Computed values

AlSmO3 perovskite was studied in PBE0 (remark: 4f levels left out), where its calculated bandgap equals 7.11 eV.
rutile-type MnF2 was studied in revPBE (remark: of the electrons alone, at long wavelengths), where its index of refraction equals 1.65 and its birefringence equals 0.00624. Experimentally, it has a refractive index of 1.476 (rutile, single crystal) and a size of the birefringence of 0.029 (at 632 nm).
MoAg2O4 (No. 227) was studied in rVV10 (remark: without LO-TO splitting), where its maximum zone-center phonon frequency (no LO-TO splitting) equals 812 1/cm. As measured, it has a highest zone-centre phonon of 873 cm⁻¹ (powder, micro-Raman).
Within DFT-PBE, In2La2BaS7 (No. 55) is found to have a lattice parameter a of 11.718 Å, a b-axis lattice constant of 12.540 Å and a c-axis lattice parameter of 4.094 Å.